First-principles data

rock salt BaSe (space group Fm-3m, #225); rVV10; bulk modulus 39 GPa; vs experiment: bulk modulus = 41.5 GPa
antiferroelectric CKN; r2SCANh; bulk modulus 18 GPa; vs experiment: CKN (cubic, Fm-3m): bulk modulus = 14.3 GPa (single crystal, 298 K, derived from single-crystal elastic constants)
Mn₃O₄ (space group I4₁/amd, #141); PBE0; bulk modulus 141 GPa; vs experiment: bulk modulus = 137 GPa (hausmannite, powder, isothermal, pressure derivative assumed 4, static compression)
calcite (CCaO₃); HSE06+D3, Reuss's bound, as under hydrostatic pressure; bulk modulus 81 GPa; vs experiment: bulk modulus = 73.3 GPa (295 K, Voigt-Reuss-Hill average of measured elastic constants)